DFT results

- orthorhombic SnSe (space group Pnma, no. 62), ultrathin sheet, 3L: rev-vdW-DF2 VBM depth below vacuum 4.56 eV; vs experiment: SnSe (orthorhombic (GeS-type, Pnma)): ionisation energy 4.92 eV ((100) face, XPS secondary cut-off)
- Zn2SSe (space group P6_3mc, no. 186), (10-10) slab, 3.4 Å thick film: DFT (PBE) VBM depth below vacuum 5.78 eV
- Al2CO (space group P-6m2, no. 187), (11-20) slab, 5.2 Å thick film: HSEsol VBM depth below vacuum 5.42 eV
- HfSn2SSe5 (space group Cm, no. 8), ultrathin sheet, 1L: r2SCAN+D3(BJ) VBM depth below vacuum 6.27 eV